B3LYP predicts that AgCuTlInSe4 in I-4 has a calculated energy band gap of 0.37 eV. PBEsol predicts that SnGe$_{3}$ in P$\bar{4}$m2 ((001) biaxial strain, ε = -0.5%) has a density of electronic states g(E) within roughly 0.2 eV on either side of the Fermi level of 0.057 states/eV per atom, an energy relative to the unstrained structure of 0.449 meV/atom and an average in-plane stress (tensile positive) of -0.505 GPa. HSE06 predicts that Cd$_{2}$HgZn$_{3}$O$_{6}$ in P3m1 has a CBM effective mass of 0.16 m_0. PBEsol gives Ti$_{2}$SnN in R$\bar{3}$m (same cell size and shape as Ti$_{2}$GeN) (remark: without LO-TO splitting) a maximum zone-center phonon frequency (no LO-TO splitting) of 677 cm-1. PBEsol predicts that Eu$_{2}$Ag$_{2}$Al in Immm has a spin polarization P close to the Fermi level of 56.12 %, a G$_{H}$ of 22.19 GPa, a modulus of elasticity (Hill average) of 58.56 GPa, a max. atomic spin moment m$_{s}$ of 6.817 Bohr magnetons, a Voigt-Reuss-Hill Poisson ratio ν$_{VRH}$ of 0.320 and a speed of sound (longitudinal, polycrystalline) of 3.331 km s⁻¹. HSE06 gives HgN$_{6}$ in C2 (same cell size and shape as ZnN$_{6}$) (remark: doubtful: two programs disagree under PBEsol) a calculated smallest valence-to-conduction band gap at the same k-point of 3.331 eV. SOGGA gives KPH$_{2}$ in Imm2 a hole conductivity effective mass (directional harmonic mean) of 0.618 m_0. PBEsol gives Y$_{4}$MoAl$_{3}$ in I4/mmm a heat of formation of -0.23 eV/atom. PET-MAD-S 1.6+D3(BJ) (machine-learned potential) gives GaAlPSb in P$\bar{4}$m2 (P = 6 GPa) an average κ$_{L}$ at 300 K of 21.03 W/mK, a κ$_{L}$ perpendicular to c at 300 K of 23.74 W/mK, a phonon thermal conductivity along the c-axis at 300 K of 15.62 W/mK and an isotopically pure lattice thermal conductivity κ$_{pure}$ at 300 K, averaged over x, y and z of 21.50 W/mK. HSE06 predicts that Ti3Os in Immm has a heat of formation of -0.48 eV/atom. MACE-MPA-0 (machine-learned potential) predicts that Mg$_{3}$Pt$_{2}$In in P4/mmm has a bulk modulus B$_{0}$ of 68 GPa. In experiments on SF6 (C2/m) at ambient pressure, the volume is 12.64 Å³/atom (diffraction). LDA predicts that bcc SF6 in Im-3m (at 4 GPa) has a V/N of 11.0 Å³ per atom. HSE06 predicts that KB2NbO6 in R-3 has a calculated energy band gap of 4.33 eV. Measurements on unstrained HgO (Pnma) find a band gap of 2.19 eV (photoconductivity). HISS predicts that montroydite (HgO) in Pnma (+1% biaxial strain in the (001) plane) has a calculated energy band gap of 3.24 eV. r2SCAN gives AuInGeO4 in I-4 (on the lattice of AgInGeO4) a density of electronic states g(E) within roughly 0.2 eV on either side of the Fermi level of 0.344 states/eV per atom. WC predicts that Si$_{5}$C$_{3}$ in R3m (-2% uniaxial strain parallel to [0001]) has a calculated energy band gap of 0.00 eV. LDA predicts that LiAgS in Pmn21 has a V/N of 16.6 Å³ per atom. HSE06 gives Sc$_{2}$Ni$_{2}$Te in P$\bar{6}$m2 (same cell size and shape as Y$_{2}$Ni$_{2}$Te) a net spin moment of 0.21 μ_B/atom. r2SCAN+SOC gives BaPd$_{2}$Sn$_{2}$ in C2/m (+0.8% uniaxial strain parallel to [100]) a density of electronic states g(E) within roughly 0.2 eV on either side of the Fermi level of 0.519 states/eV per atom. optB86b-vdW gives Ta$_{2}$Pt$_{3}$ in I4/mmm a calculated energy band gap of 0.00 eV. Experiment gives Ni2B (I4/mcm) a band gap of 0 eV (metallic, no gap). HISS predicts that dinickel boride in P$\bar{6}$2m has a calculated energy band gap of 0.00 eV. PBEsol gives AgCuIn in I4mm (-4.5% biaxial strain in the (100) plane, other dimensions held) (remark: without LO-TO splitting) a maximum zone-center phonon frequency (no LO-TO splitting) of 202 cm-1. rVV10 gives HfZrNbTe6 in P3m1 (+1.6% biaxial strain in the (0001) plane, other dimensions held) a softest optical mode frequency at q = 0 (negative if unstable) of 18.74 cm-1. BLYP predicts that MgZrZnSn in Pmmm (remark: doubtful: it includes the strain energy of another functional's geometry) has a heat of formation of -0.22 eV/atom. PBEsol gives Li$_{4}$AuBr$_{5}$ in R3m a CBM effective mass of 0.35 m_0. PBEsol predicts that Cd$_{2}$SnPbAs$_{4}$ in I$\bar{4}$2m has a V/N of 28.7 Å³ per atom. PET-OMat-S (machine-learned potential) gives InAl$_{3}$BAs$_{5}$ in R3m an elastic constant C$_{44}$ of 32.18 GPa, a Voigt-Reuss-Hill Poisson ratio ν$_{VRH}$ of 0.275, a Vickers hardness H$_{V}$ from an empirical formula of 5.358 GPa, a speed of sound (longitudinal, polycrystalline) of 5.194 km s⁻¹, a polycrystalline transverse sound velocity of 2.894 km s⁻¹ and a Debye temperature Θ$_{D}$ from the average sound velocity of 338.4 K. r2SCAN gives Sr$_{3}$In$_{2}$O$_{5}$Se in P4/mmm a V/N of 17.4 Å³ per atom. r2SCAN predicts that AgGaSeTe in I2$_{1}$2$_{1}$2$_{1}$ has a bulk modulus B$_{0}$ of 50 GPa. rev-vdW-DF2 predicts that Ta2Pd in P4/nmm (+2.25% shear strain between [001] and [100]) has a density of electronic states g(E) within roughly 0.2 eV on either side of the Fermi level of 0.811 states/eV per atom. vdW-DF predicts that ZrTi$_{2}$S$_{3}$Se$_{3}$ in P3m1 (remark: doubtful: it includes the strain energy of another functional's geometry) has a heat of formation of -1.39 eV/atom. Experiment gives unstrained GaN (F-43m) a highest zone-centre phonon of 552 cm⁻¹. r2SCAN gives gallium nitride in R3m ((0001) biaxial strain, ε = +0.8%) (remark: without LO-TO splitting) a maximum zone-center phonon frequency (no LO-TO splitting) of 717 cm-1.